DFT results

Crystal; Space group; Case; Theory; Remark; Calculated energy band gap [eV]; measured
BiSc3Te2; P6_3/mmc, hexagonal; -; r²SCAN; -; 0.0; -
zinc-blende BeS; -; -; DD-r2SCANH; -; 4.8; band gap = 5.5 eV
CsCd2Br5; P21/m; -; G0W0 with spin-orbit coupling; -; 4.2; -
TlCoTe2; P-3m1, trigonal; -; r2SCAN+rVV10; -; 0.0; -
wurtzite AlN; P6_3mc, hexagonal; -; GW (G0W0 from r2SCAN); -; 6.4; band gap = 6.2 eV (2H, 300 K)
WZ GaAs; -; -; r²SCAN; -; 1.0; GaAs (cubic, F-43m): band gap = 1.42 eV (direct)
Zn3BeS4; R3m, rhombohedral; -; HSE; -; 3.8; -
SrTa6O16; Cm, monoclinic; -; r2SCANh; -; 3.8; -
KSr6; R-3, rhombohedral; -; r²SCAN; -; 0.0; -
Sc2SeS2; Immm, orthorhombic; -; HSE; -; 2.1; -
AgGeSiP3; Cm, monoclinic; -; r2SCANh; -; 0.4; -
Sb3AsS6; Pmc21; -; HSE; -; 1.4; -
Nd2O2(CO3); Cmcm, orthorhombic; -; HSE; 4f levels left out; 5.5; -
CaNb3O6; Immm, orthorhombic; -; HSE; -; 0.5; -
CdGeP2 chalcopyrite; -; -; QSGW; -; 1.8; band gap = 1.8 eV (0 K)
orthorhombic Ca2Si; -; -; HSE; -; 0.6; band gap = 0.9 eV (298 K)
Ba3Ga3N5; C2/c, monoclinic; -; PBE0; -; 3.3; -
Ba3SrZn2W2O12; R3m; -; HSE; -; 4.6; -
SrAg2GeS4; I222, orthorhombic; -; HSE; -; 1.4; SrAg2GeS4 (tetragonal): band gap = 1.73 eV
Zr3SnO8; P-43m; -; G0W0 with spin-orbit coupling; -; 6.1; -
Sr3(BO3)P; P63/mmc; -; r²SCAN; -; 2.6; -
ordered Hg0.5Cd0.5S; P3m1, trigonal; -; HSE06 with spin-orbit coupling; -; 1.2; -
Dy6Fe2In; Immm, orthorhombic; -; r²SCAN; 4f levels left out; 0.0; -
Na6ScTa3Si6O24; P1; -; DD-r2SCANH with spin-orbit coupling; -; 7.3; -
RbCrSnS4; Pm, monoclinic; -; HSE; -; 2.0; -
HfIrGe; Pnma, orthorhombic; -; r²SCAN; -; 0.0; band gap = 0 eV (a metal, no gap)
Sr2BiRhO6; C2/m; -; HSE; -; 0.9; -
CuGa2AsSe2; I-4m2, tetragonal; -; HSE; -; 0.9; -
pseudocubic Si3P4; P-43m, cubic; -; DD-r2SCANH; -; 1.0; -
Tb2PdO4; Cmce, orthorhombic; -; HSE; 4f levels left out; 1.9; -
rutile GeO2; P4_2/mnm, tetragonal; start: r²SCAN; GW (G0W0 from r2SCAN); -; 4.4; band gap = 4.68 eV (rutile)
Sr2ZnSbP; P-6m2, hexagonal; -; HSE; -; 0.0; -